DFT results

Within rVV10, rhombohedral As1 Ga1 In1 N1 (R3m) is found to have a N(E) within ~0.2 eV of EF of 0.242 states/eV per atom and a Fermi-surface average of vF of 8.442 10⁵ m/s.
SnPbSiO6 (P2) was studied in HSE06@PBE, where its computed band-gap energy equals 3.3 eV.
tetragonal F5 Nb1 (I4/m) (same cell size and shape as BiF₅) was studied in PET-OMat-S+D3(BJ) (machine-learned potential), where its VRH shear modulus G equals 12.11 GPa, its Hill Young's modulus EH equals 28.47 GPa, its C11 equals 14.09 GPa, its C12 equals 8.30 GPa, its C13 equals -1.80 GPa and its C33 equals 135.1 GPa.
tetragonal N3 Nb1 Zr2 (I4/mmm) (under uniaxial strain of +1% in the [001] direction) was studied in SevenNet-0 (machine-learned potential), where its mean atomic volume equals 12 Å^3/atom.
Within HSE06+D3(BJ), a freestanding sheet of Ge1 S1 Se1 (ε_biax = +1% in plane) is found to have a computed band-gap energy of 0.8 eV.
Within LAK, rhombohedral Fe1 Ni4 Ru3 (R3̄m) (at a pressure of 5 GPa) is found to have a N(E) within ~0.2 eV of EF of 0.849 states/eV per atom, a degree of spin polarisation around EF of -2.34 % and a maximum site-projected spin moment of 3.138 Bohr magnetons.
Within PBE+D3(BJ), monoclinic Mo2 Re1 S8 W1 (Cm) (under uniaxial strain of -3% in the [010] direction) is found to have a mean atomic volume of 17 Å^3/atom.
In2GaPAs2 (Imm2) was studied in SCAN, where its computed band-gap energy equals 0.3 eV.
MnFePtCo (Pmmm) (+1% biaxial strain in the (100) plane) was studied in DFT-PBEsol, where its N(E) within ~0.4 eV of EF equals 1.141 states/eV per atom and its maximum site-projected spin moment equals 2.773 Bohr magnetons.
rhombohedral Mo1 Rh3 Zr2 (R3̄m) ((0001) plane strained biaxially by -1.5%) was studied in DFT-PBE, where its mean atomic volume equals 17 Å^3/atom.
Within DFT-PBEsol, rhombohedral As1 I1 Lu1 Rb1 (R3m) (at a pressure of 2 GPa) is found to have a computed minimum direct band gap of 1.847 eV.
Within SevenNet-0 (machine-learned potential), hexagonal Al3 Mn3 Rh2 (P6̄m2) (remark: without LO-TO splitting) is found to have a highest phonon wavenumber at q = 0 (without LO–TO splitting) of 352 cm^-1.
rocksalt PbTe (Fm3̄m) was studied in DFT (LDA), where its mean atomic volume equals 32 Å^3/atom. When PbTe (Fm-3m) is measured, the volume is 33.90 Å³/atom (diffraction).
orthorhombic Nb1 W1 (Cmmm) (under uniaxial strain of +1.5% in the [010] direction) was studied in PET-OMat-S (machine-learned potential), where its lowest zone-center optical phonon frequency (negative if imaginary) equals 157.9 cm^-1.
Within DFT-PBEsol, trigonal ordered Hg₀.₅Zn₀.₅Se (P3m1) (remark: without LO-TO splitting) is found to have a highest phonon wavenumber at q = 0 (without LO–TO splitting) of 207 cm^-1.
Within DFT-PBEsol, B2 AlRh (Pm3̄m) is found to have a mass density of 8.210 g/cm^3, an avg. NN distance rNN of 2.574 angstrom, a unit cell dimension a of 2.973 angstrom and a mean Rh-site bond distance (CN = 8) of 2.574 angstrom. When AlRh (Pm-3m) is measured, the density is 8.1 g/cm³ (X-ray) and a = 2.99 Å (CsCl type).
Within HSE06@PBE, cubic Ba2 Bi1 S6 Ta1 (Fm3̄m) is found to have a computed minimum direct band gap of 2.185 eV.
Within PET-MAD-S 1.6 (machine-learned potential), cubic BaZrO₃ (Pm3̄m) is found to have a lowest zone-center optical phonon frequency (negative if imaginary) of 106.6 cm^-1.
tetragonal Al1 Co2 Ni1 (I4/mmm) was studied in DFT-PBEsol, where its computed band-gap energy equals 0.0 eV.
SnSTe (R3m) was studied in HSE06+D3(BJ)-ATM, where its computed band-gap energy equals 0.0 eV.
GaAl3N4 (Cm) (-1% biaxial strain in the (001) plane) was studied in HSE06@PBE, where its computed band-gap energy equals 5.0 eV. In experiments on Al0.75Ga0.25N (alloy, wurtzite, P63mc), the band gap is 5.25 eV (film, 300 K, deep-UV photoluminescence).
monoclinic Br3 Cs1 I3 Rb1 Sn1 (C2) was studied in rSCAN, where its effective mass of electrons equals 0.39 m_e.
trigonal O2 Ti1 (P3₂21) ((0001) plane strained biaxially by +1.5%) was studied in DFT-PBEsol, where its mean atomic volume equals 20 Å^3/atom. As measured, unstrained O2 Ti1 (P42/mnm) has a volume of 10.41 Å³/atom (diffraction).
hexagonal Ca1 Cl1 F1 (P6₃/mmc) was studied in RPBE, where its one-third of the trace of the high-frequency dielectric tensor equals 2.871, its directionally averaged long-wavelength refractive index equals 1.694 and its birefringence (ne − no) equals -0.016. In the lab, Ca1 Cl1 F1 (P4/nmm) shows a refractive index of 1.635 (at 589 nm, along c).
trigonal Se (P3₁21) (under uniaxial strain of +0.5% in the [0001] direction) was studied in r2SCAN+D3(BJ) (remark: doubtful: it relaxed to a cell whose proportions differ from the given one's by over 8%), where its hole eff. mass (directional harmonic avg.) equals 0.383 m_e, its E(ε) − E(0) equals 0.132 meV atom⁻¹ and its uniaxial normal stress (compression negative) equals 0.311 GPa. Experiment gives unstrained Se (trigonal, P3121) a hole mass of 1.4 m_e (density-of-states).
trigonal ordered In₀.₅Ga₀.₅As (P3m1) ((0001) plane strained biaxially by -1.5%) was studied in DFT-PBE, where its unit cell dimension a equals 4.147 angstrom, its c equals 7.001 angstrom, its mass density equals 5.325 g/cm^3, its avg. NN distance rNN equals 2.529 angstrom, its shortest As nearest-neighbour distance equals 2.491 angstrom and its distance from arsenic to the furthest atom in its first coordination sphere equals 2.676 angstrom.
cubic Ce1 Mg1 (Pm3̄m) (+2.4% strain along [001], no Poisson relaxation) was studied in DFT-PBE, where its computed band-gap energy equals 0.0 eV. Measurements on unstrained Ce1 Mg1 (CsCl type, Pm-3m) find a band gap of 0 eV (a metal, no gap).
Within DFT-PBE, Co2Ir (I4/mmm) (at 2.5 GPa) is found to have a net magnetic moment μ of 0.0 μ_B/atom.
cubic Ba1 Ca1 O6 Ta1 Y1 (F4̄3m) was studied in PBE0@PBE, where its computed band-gap energy equals 5.9 eV.
orthorhombic Ge1 Ru1 Se4 (Cmmm) was studied in MACE-MPA-0 (machine-learned potential), where its E_f equals 0.0 eV per atom.
Within PET-OMAD-S (machine-learned potential), hexagonal ordered Si₀.₅Ge₀.₅ (P6₃/mmc) is found to have a relative total energy (I4̄m2 phase taken as zero) of 57.00 meV atom⁻¹.
rhombohedral As1 Sb1 (R3m) (under +1.5% shear between [112̄0] and [0001]) was studied in DFT-PBEsol (remark: without LO-TO splitting), where its highest phonon wavenumber at q = 0 (without LO–TO splitting) equals 170 cm^-1.